DFT results

Crystal & Symmetry & System & experimental value & Theory & Result \\
\hline
K3Cu2O4 & Cmcm & - & - & HSE06 & magnetic moment per atom 0.00 μB per atom \\
BaSr(ClO4)Cl3 & Pmn21 & - & - & r2SCAN & volume per atom 20.8 Å³/atom \\
Bi2TaO4F3 & Cm & - & - & HSE06 & theoretical electronic band gap 3.64 eV \\
Li3Mn2Fe3O8 & R-3m & - & - & r²SCAN+U & density ρ 4.63 g cm⁻³; energy above the convex hull of competing phases 38 meV/atom; total density of states (TDOS) at E_F 0.16 per eV per atom \\
BeVO2(AsO4) & Cc & - & - & r2SCAN & density ρ 3.27 g cm⁻³; energy above the convex hull of competing phases 13 meV/atom; cohesive energy (E_coh) 5.27 eV per atom \\
LiTi2AsTe2 & R-3m & - & - & r²SCAN+rVV10 & magnetic moment per atom 0.00 μB per atom \\
FePO4 & C222 & compare: structure & FePO4 (P3121): volume 13.66 Å³/atom (293 K, diffraction); FePO4 (phase not stated): formation enthalpy -299.6 kcal/mol, or -2.165 eV/atom (298 K) & RPBE & V_RPBE 26.52 Å³/atom; RPBE enthalpy of formation ΔH_f at 0 K -1.738 eV per atom; maximum atomic moment m_max at the RPBE level 3.64 μ_B \\
BaV(BO3)2 & R-3 & - & - & r2SCAN & volume per atom 11.8 Å³/atom \\
PdSeS & Pca21 & - & - & r2SCAN & density ρ 5.57 g cm⁻³; energy above the convex hull of competing phases 12 meV/atom; cohesive energy (E_coh) 3.52 eV per atom \\
UMn4P2 & P42/mnm & - & - & r2SCAN & density ρ 8.19 g cm⁻³; energy above the convex hull of competing phases -20 meV/atom; cohesive energy (E_coh) 4.24 eV per atom; total density of states (TDOS) at E_F 0.70 per eV per atom \\
Tl2SrSnS4 & P21212 & - & - & r²SCAN+rVV10 & rigidity modulus 9 GPa; modulus of elasticity in tension 24 GPa \\
Li2MnTeO6 & Pnn2 & - & - & PBE & E_f -1.58 eV per atom \\